At the r²SCAN+U level, orthorhombic NiRbF4 (Pmma) shows a magnetization M of 0.0 Bohr magnetons per atom.
At the PBE level, tetragonal PdLaGe3 (I4mm) shows a density of 7.43 g/cm^3, a formation energy ΔE_cp relative to the most competing phases of -13 meV/atom, a crystal binding energy relative to isolated atoms of 4.52 eV per atom and a total density of states (TDOS) at E_F of 0.25 per eV per atom.
According to PBE, MgZn(TeO3)2 (R3) has a magnetization M of 0.0 Bohr magnetons per atom.
At the r2SCAN level, orthorhombic AgF2 (Pna21) shows a computed electronic band gap of 0.8 eV. Experiment gives AgF2 (alpha-AgF2, Pbca) a band gap of 2.2 eV (ceramic, spectroscopic ellipsometry).
At the HSE06 level, tetragonal AgSrSeF (P4/nmm) shows a computed electronic band gap of 2.0 eV.
At the r²SCAN+U level, rhombohedral Mn2Na7Cl8F3 (R-3m) shows an enthalpy of formation of -2.2 eV per atom.
At the HSE06 level, tetragonal CoCa2H5 (I4mm) shows a computed electronic band gap of 1.2 eV.
According to r²SCAN+U, cubic Sc3Fe5O12 (Ia-3d) (remark: the magnetic order is undecided) has a magnetization M of 0.2 Bohr magnetons per atom.
According to PBE, tetragonal AlZr2 (I4/mmm) has a density of 5.57 g/cm^3, a formation energy ΔE_cp relative to the most competing phases of 92 meV/atom, a crystal binding energy relative to isolated atoms of 5.56 eV per atom and a total density of states (TDOS) at E_F of 0.86 per eV per atom. In experiments on AlZr2 (phase not stated), the density is 5.654 g/cm³ (X-ray density).
At the r²SCAN+rVV10 level, La2PdSe4 (I-42d) shows a density of 6.48 g/cm^3, a formation energy ΔE_cp relative to the most competing phases of 247 meV/atom, a crystal binding energy relative to isolated atoms of 4.93 eV per atom and a total density of states (TDOS) at E_F of 0.24 per eV per atom.
According to r²SCAN+rVV10, monoclinic Sc2RbSbS5 (C2/m) has an enthalpy of formation of -1.6 eV per atom.
According to r2SCAN, RbNd2CuS4 (Cmcm) has a volume of 25 Å3/atom. Experimentally, it has a volume of 24.82 Å³/atom (diffraction).